When NaCl-type copper(I) bromide is calculated with r2SCAN (remark: without LO-TO splitting), the highest Γ-point phonon frequency is 34 cm^-1. In the lab, CuBr (F-43m) shows a highest zone-centre phonon of 138 cm⁻¹ (single crystal, 80 K, Raman). When ZnSm3C (Pm-3m) is calculated with r2SCAN (remark: 4f moments left out), the largest atom-resolved magnetic moment is 0.13 μ_B, the net magnetization is 0.05 T, the magnitude of the spin polarisation of the Fermi-level density of states is 24 % and the energetic preference for ferromagnetism over the lowest-lying alternative ordering is 5 meV per magnetic atom. We ran r2SCAN on Na2Zn(N3)4 (I-42m) and found that its formation enthalpy is 0.14 eV atom⁻¹. When Rb2SiH6 (Fm-3m) is calculated with r2SCAN, the frequency of the most intense Raman mode in the 1500–3000 cm⁻¹ range is 1807 cm^-1, the Raman scattering efficiency of the strongest peak in the 1500–3000 cm⁻¹ range is 234.0 10⁻⁹ per cm and steradian, the combined scattering efficiency of all Raman peaks from 1500 to 3000 cm⁻¹ (longitudinal optical phonons omitted) is 234.0 10⁻⁹ per cm and steradian and the fraction of the full spectrum's integrated Raman intensity due to the strongest line from 1500 to 3000 cm⁻¹ is 34 %. When Cu3Ca2NaSb3 (P-6m2) is calculated with r2SCAN, the net magnetic moment μ is 0.00 μ_B/atom. We ran r2SCAN on CuMg3O4 (Cmmm) and found that its net magnetic moment μ is 0.00 μ_B/atom. When InTh3 (Pm-3m) is calculated with r2SCAN, the formation enthalpy is -0.22 eV atom⁻¹. We ran r2SCAN on BaMg2BiSb (Cmcm) and found that its formation enthalpy is -0.85 eV atom⁻¹. When In7Pt3 (Im-3m) is calculated with a learned potential, Reuss's bound at 300 K, on a structure that the potential relaxed and DFT didn't, the Reuss bulk modulus at 300 K from a machine-learning interatomic potential is 106.2 GPa. We ran r2SCAN on lithium dimolybdate (C2/m) and found that its electronic contribution to the dielectric constant is 3.56, its minimum optical phonon frequency at q = 0 is -33 cm^-1 and its highest phonon frequency at Γ with the non-analytical term correction is 1005 cm^-1. We ran r2SCAN on CaMg3Si4P8 (P-4) and found that its formation enthalpy is -0.55 eV atom⁻¹. We ran r2SCAN on AgPtYLu (F-43m) and found that its net magnetic moment μ is 0.00 μ_B/atom. We ran r2SCAN on Ba2Sb (I4/mmm) and found that its hyperbolic bandwidth is 0.25 eV, its chroma in the L*a*b* color space is 3, its CIE L* is 66, its CIELAB a* is -3, its CIE 1976 colour parameter b* is 0.00 and its minimum ħω_p over polarizations is 0.54 eV. We ran r2SCAN on Zr2N2S (P63/mmc) and found that its electronic contribution to the dielectric constant is 8.59, its minimum optical phonon frequency at q = 0 is 71 cm^-1 and its highest phonon frequency at Γ with the non-analytical term correction is 694 cm^-1. When calcium fluoride (Fm-3m) is calculated with HSE06 (remark: without LO-TO splitting), the highest Γ-point phonon frequency is 318 cm^-1. Experimentally, it has a highest zone-centre phonon of 320 cm⁻¹ (fluorite, Raman spectroscopy). We ran r2SCAN, from the optical spectrum on LiAuZn (P3m1) and found that its free-carrier plasma energy is 7.04 eV. When HfBaN2 (P4/nmm) is calculated with HSE06, the calculated band gap is 2.28 eV. In experiments on it, the band gap is 2.17 eV (polycrystal, optical absorption edge). When barium disulfide (C2/c) is calculated with HSE06, the calculated band gap is 2.72 eV. As measured, BaS2 (C2/c) has a band gap of 2.72 eV (nanostructure, diffuse reflectance). We ran HSE06+D3 on ZrGeTe4 (Cmc21) and found that its formation enthalpy is -0.63 eV atom⁻¹. When MgGa2Te4 (I-4) is calculated with r2SCAN+rVV10 (remark: without LO-TO splitting), the highest Γ-point phonon frequency is 260 cm^-1. When KAuHg2H2 (Immm) is calculated with r2SCAN+rVV10, the calculated Kane energy parameter of the lowest vertical band-to-band transition is 3.08 eV and the calculated optical absorption edge minus bandgap is 0.62 eV. When molybdenum oxytetrachloride (I4) is calculated with a switching path (energies and Berry phases in r2SCAN+D4), the intrinsic coercive field is 15.9 MV/cm. We ran HSE06 on lithium zinc antimonide (F-43m) and found that its static ε_r is 21.3. We ran r2SCAN on RuP8 (C2/m) and found that its ρ_calc is 3.62 g cm⁻³ and its cohesion energy is 3.93 eV atom⁻¹.